DFT results

## NbSe2Cl2 in P-1
HSE06+D3 results
lattice constant a: 6.326 Å
lattice constant b: 6.503 Å
lattice constant c: 7.415 Å
density: 4.460 g/cm³
mean distance to the nearest neighbour: 2.457 Å
mean spacing of the layers: 6.664 Å
lab value: a = 6.35, b = 6.538, c = 7.261 Å (diffraction structure determination, on the paper's own axes)

## Rh₃SbZn₂ (11-20) in P-3m1, trigonal, 4.3 Å thick film
r2SCAN+SOC results
work function: 4.67 eV

## Ag₂Cl₆Te in R-3, rhombohedral, sheet, 2-layer-thick film
HSE06+D3(BJ) results
calculated band gap: 3.54 eV

## ordered CoGa₀.₇₅Al₀.₂₅ in P4/mmm, tetragonal
HISS results
calculated band gap: 0.00 eV